monoclinic La3Si2O (C2/c, monoclinic) | r²SCAN | density of states at the Fermi energy 0.55 per eV per atom
trigonal SnInPd4La2 (P-3m1, trigonal) | r²SCAN | elastic modulus c11 148 GPa | elastic modulus c12 81.3 GPa | elastic modulus c13 63.5 GPa | elastic modulus c33 112 GPa | elastic modulus c44 31.5 GPa | elastic modulus c14 0.4 GPa
tetragonal In2BePo4 (I-4, tetragonal) | r²SCAN+rVV10 shifted to the HSE06 gap | static refractive index n(0) 3.41 | high-frequency dielectric constant 11.6 | optical constant n at 589 nm 4.53 | birefringence in the long-wavelength limit 0.194 | birefringence Δn at 589 nm 0.288 | direct-transition absorption onset at α = 1 × 10⁴ cm⁻¹ 0.95 eV
triclinic Cu2BiKS3 (P-1, triclinic) | r²SCAN | elastic modulus c11 64.2 GPa | elastic modulus c12 24.9 GPa | elastic modulus c13 21.7 GPa | elastic modulus c22 48.3 GPa | elastic modulus c23 24.3 GPa | elastic modulus c33 54.0 GPa
tetragonal Ca2Sb (I4/mmm, tetragonal) | r²SCAN+rVV10 | volume per atom 31.2 Å³ per atom [experimental value: Ca2Sb (I4mm): volume = 30.04 Å³/atom (diffraction)]
orthorhombic CdCeKSe3 (Cmcm, orthorhombic) | r²SCAN+rVV10 | E_form -1.56 eV per atom
tetragonal La5Ge2Sb (I4/mcm, tetragonal) | r²SCAN | volume per atom 31.2 Å³ per atom
Cs3GeCl6 (P21/c) | r²SCAN+rVV10 | net spin moment 0.00 μB/atom
monoclinic Zn2Cu4Sc3 (C2/m, monoclinic) | r²SCAN | elastic modulus c11 121 GPa | elastic modulus c12 87.4 GPa | elastic modulus c13 81.9 GPa | elastic modulus c22 173 GPa | elastic modulus c23 75.1 GPa | elastic modulus c33 122 GPa
rhombohedral HgSrO2 (R-3m, rhombohedral) | r²SCAN | VB1–VB2 splitting 0.00 eV
LaNiCuSn2 (P4/nmm) | r²SCAN | shortest Ni–Sn bond length 2.53 Å | shortest Cu–Sn bond length 2.64 Å | shortest La–Sn bond length 3.36 Å
Ta4GeSiC2 (P-6m2) | r²SCAN | ε″ (interband, 0.5 eV) 35 | ε″ (interband, 0.75 eV) 38 | ε″ (interband, 1 eV) 38 | ε″ (interband, 1.25 eV) 28 | ε″ (interband, 1.5 eV) 25 | ε″ (interband, 2 eV) 24